Calculated properties

compound	space group	system	theory	result	expt.
caesium dihydrogen phosphate	P2₁, monoclinic	-	r2SCAN	volume per atom 15 Å³ per atom	volume = 14.64 Å³/atom (diffraction)
ZrTaSi₂	Pmm2, orthorhombic	on the lattice of TiTaSi2	PBEsol	mean distance to the closest neighbouring atom 2.577 Å; avg. NN distance at the Zr site (12 neighbors) 2.785 Å	-
HfZr₂TiO₈	C222, orthorhombic	+3% biaxial strain in the (001) plane	PET-OMAD-S (machine-learned potential)	strain energy per atom 12.79 meV atom⁻¹; average in-plane normal stress (+ tensile, − compressive) 5.186 GPa	-
Mg₄PbSiO₈	F4̄3m, cubic	-	PBEsol	lowest q = 0 optical phonon frequency ν_opt (minus sign if imaginary) 123.9 cm^-1; orientationally averaged electronic relative permittivity εr,∞ 3.946; mean long-wavelength refractive index 1.986; birefringence Δn (ne − no) 0.000	-
CdZn₅SeTe₅	P3m1, trigonal	-	Stillinger-Weber (force field)	modulus of rigidity (Hill average) 21.66 GPa; VRH Young's modulus 57.21 GPa; elastic modulus C11 80.39 GPa; elastic modulus C12 39.12 GPa; elastic modulus C13 37.28 GPa; elastic modulus C33 90.74 GPa	-
Mn	Im-3m	at 6 GPa	PBEsol	a-axis lattice constant 2.737 Å; volumetric mass density 8.897 g cm⁻³; mean distance to the closest neighbouring atom 2.370 Å; minimum distance from Mn to any other atom 2.370 Å	Mn (bcc) at ambient pressure: density = 7.47 g/cm³
InScO₃	C2/m, monoclinic	at 10 GPa	PBEsol	longest O bond length in the first coordination shell 2.375 Å; change in cell volume -5.827 %	-
CsTlSnF₆	P3m1, trigonal	-	HSE06@PBE	theoretical bandgap energy 6.3 eV	-
CdZnAl4O8	F-43m	+3% uniaxial strain along [110]	MACE-MPA-0 (machine-learned potential)	volume per atom 10 Å³ per atom	-
ordered Sn₀.₅Ge₀.₅Te	P4/mmm, tetragonal	-	LDA	volume per atom 28 Å³ per atom	-
Ga₃SbB₂N₆	P3m1, trigonal	-	vdW-DF-C09	near-Fermi-level density of states (DOS, window half-width ≈ 0.4 eV) 0.209 states/eV per atom	-
manganese ditelluride	Pa3̄, cubic	-	revPBE	magnetic moment per atom 1.1 μB per atom	-